Within r2SCANh, Nb2AlC MAX phase in P63/mmc, #194 (remark: without LO-TO splitting) is found to have a highest zone-center phonon of 644 cm⁻¹.

B1 sodium fluoride was studied in SCAN (remark: without LO-TO splitting), where its highest zone-center phonon equals 276 cm⁻¹. Experiment gives NaF (Fm-3m) a highest zone-centre phonon of 250.5 cm⁻¹.

Within PBEsol, harmonic, on the crystal relaxed again in that, nine-layer rhombohedral barium ruthenate (remark: without LO-TO splitting) is found to have a highest zone-center phonon of 672 cm⁻¹. In the lab, it shows a highest zone-centre phonon of 625 cm⁻¹ (9-layer polytype, single crystal, 300 K, Raman scattering).

zircon lutetium orthovanadate was studied in SCAN (remark: without LO-TO splitting), where its highest zone-center phonon equals 929 cm⁻¹. As measured, it has a highest zone-centre phonon of 899 cm⁻¹ (Raman).